[PET-OMAD-S (machine-learned potential)] Ti3LuH8 in Pm-3m: Voigt–Reuss–Hill shear modulus = 35.46 GPa, Young's modulus (Voigt–Reuss–Hill average) = 95.09 GPa, highest Γ-point phonon frequency of the simulation cell = 1303 cm⁻¹, energy relative to the composition-weighted average of LuH2 and TiH2 in their Fm-3m forms = 55.83 meV per atom, Hill-averaged Poisson ratio = 0.341, polycrystalline P-wave velocity = 4.991 km s⁻¹
[PET-OMat-S (machine-learned potential)] TaMoN in P3m1: Voigt–Reuss–Hill shear modulus = 77.68 GPa, Young's modulus (Voigt–Reuss–Hill average) = 210.9 GPa, C11 = 350.9 GPa, C12 = 157.3 GPa, C13 = 204.3 GPa, C33 = 412.7 GPa
[r²SCAN] CaCN2 in R-3m: Voigt–Reuss–Hill shear modulus = 19.98 GPa, Young's modulus (Voigt–Reuss–Hill average) = 55.13 GPa, C11 = 105.7 GPa, C12 = 38.60 GPa, C13 = 57.31 GPa
[PET-MAD-S 1.6 (machine-learned potential)] SnHfC2 in P-4m2: Voigt–Reuss–Hill shear modulus = 54.46 GPa, Young's modulus (Voigt–Reuss–Hill average) = 145.1 GPa, C11 = 256.0 GPa, C12 = 65.89 GPa, C13 = 116.6 GPa, C33 = 185.9 GPa
[PBE] KF in Fm-3m: Voigt–Reuss–Hill shear modulus = 16.75 GPa, Young's modulus (Voigt–Reuss–Hill average) = 42.25 GPa, C11 = 60.48 GPa, C12 = 14.06 GPa, C44 = 13.43 GPa; vs lab value: shear modulus = 16.4 GPa, Young's modulus = 41 GPa, C11 = 65.6 GPa (NaCl type, single crystal, 298 K), C12 = 15 GPa (cubic, single crystal, 298 K), C44 = 12.32 GPa (single crystal, 300 K)
[rigid-ion Morse (force field)] TiSiO4 in Cmmm: Voigt–Reuss–Hill shear modulus = 128.7 GPa, Young's modulus (Voigt–Reuss–Hill average) = 332.7 GPa, Hill-averaged Poisson ratio = 0.293, polycrystalline P-wave velocity = 10.31 km s⁻¹, polycrystalline shear wave velocity = 5.579 km s⁻¹, ΘD (elastic) = 879.3 K
[PET-OMAD-S (machine-learned potential)] Sr5CaN2Bi2 in I4/mmm: Voigt–Reuss–Hill shear modulus = 42.22 GPa, Young's modulus (Voigt–Reuss–Hill average) = 98.35 GPa, highest Γ-point phonon frequency of the simulation cell = 403.5 cm⁻¹, energy relative to the composition-weighted average of Ca3NBi and Sr3NBi in their Pm-3m forms = 8.351 meV per atom, Hill-averaged Poisson ratio = 0.165, polycrystalline P-wave velocity = 4.289 km s⁻¹
[PET-OMat-S (machine-learned potential)] ScYAl2N4 in R3m: Voigt–Reuss–Hill shear modulus = 124.8 GPa, Young's modulus (Voigt–Reuss–Hill average) = 308.7 GPa, C11 = 378.4 GPa, C12 = 126.0 GPa, C13 = 73.13 GPa, C33 = 457.4 GPa
[PET-OMAD-S (machine-learned potential)] CuRu in P-6m2: Voigt–Reuss–Hill shear modulus = 72.18 GPa, Young's modulus (Voigt–Reuss–Hill average) = 195.7 GPa, C11 = 342.2 GPa, C12 = 235.5 GPa, C13 = 134.0 GPa, C33 = 355.9 GPa
[PET-OMAD-S (machine-learned potential)] BiTlSe2 in R-3m: Voigt–Reuss–Hill shear modulus = 18.98 GPa, Young's modulus (Voigt–Reuss–Hill average) = 49.06 GPa, C11 = 69.64 GPa, C12 = 23.24 GPa, C13 = 30.75 GPa, C33 = 48.76 GPa
[PBEsol] rock-salt NaCl in Fm-3m, at 2 GPa: Voigt–Reuss–Hill shear modulus = 18.39 GPa, Young's modulus (Voigt–Reuss–Hill average) = 47.09 GPa, C11 = 78.41 GPa, C12 = 14.43 GPa, C44 = 12.47 GPa; vs lab value: NaCl (Fm-3m) at ambient pressure: Young's modulus = 40 GPa (polycrystal, hot forged), C11 = 48.7 GPa (single crystal, 298 K, adiabatic); NaCl (cubic, Fm-3m) at ambient pressure: C44 = 12.87 GPa (single crystal, 298 K); NaCl (halite, Fm-3m) at ambient pressure: shear modulus = 15 GPa; NaCl (rock-salt, Fm-3m) at ambient pressure: C12 = 12.3 GPa (single crystal, 293 K)
[PBEsol] NbAs2 in C2/m: Voigt–Reuss–Hill shear modulus = 97.57 GPa, Young's modulus (Voigt–Reuss–Hill average) = 237.3 GPa, Hill-averaged Poisson ratio = 0.216, polycrystalline P-wave velocity = 5.959 km s⁻¹, polycrystalline shear wave velocity = 3.587 km s⁻¹, ΘD (elastic) = 453.0 K
[PET-OMAD-S (machine-learned potential)] Lu2Si2O7 in C2/m: Voigt–Reuss–Hill shear modulus = 59.88 GPa, Young's modulus (Voigt–Reuss–Hill average) = 157.4 GPa, Hill-averaged Poisson ratio = 0.314, polycrystalline P-wave velocity = 5.994 km s⁻¹, polycrystalline shear wave velocity = 3.121 km s⁻¹, ΘD (elastic) = 445.4 K; vs lab value: Young's modulus = 198 GPa (beta (type C), ceramic, 300 K, nanoindentation)
[PBEsol] NiYSb in F-43m: Voigt–Reuss–Hill shear modulus = 62.10 GPa, Young's modulus (Voigt–Reuss–Hill average) = 154.7 GPa, C11 = 207.9 GPa, C12 = 47.87 GPa, C44 = 52.36 GPa, highest Γ-point phonon frequency of the simulation cell = 209.1 cm⁻¹
[PET-OMAD-S (machine-learned potential)] L12 In3Sc: Voigt–Reuss–Hill shear modulus = 26.52 GPa, Young's modulus (Voigt–Reuss–Hill average) = 69.76 GPa, C11 = 95.53 GPa, C12 = 46.62 GPa, C44 = 28.00 GPa, Hill-averaged Poisson ratio = 0.315
[LDA] ZnMgTe2 in P-4m2: Voigt–Reuss–Hill shear modulus = 16.77 GPa, Young's modulus (Voigt–Reuss–Hill average) = 44.85 GPa, highest Γ-point phonon frequency of the simulation cell = 281.3 cm⁻¹, energy relative to the composition-weighted average of ZnTe and MgTe in their F-43m forms = 20.78 meV per atom, Hill-averaged Poisson ratio = 0.337, polycrystalline P-wave velocity = 3.764 km s⁻¹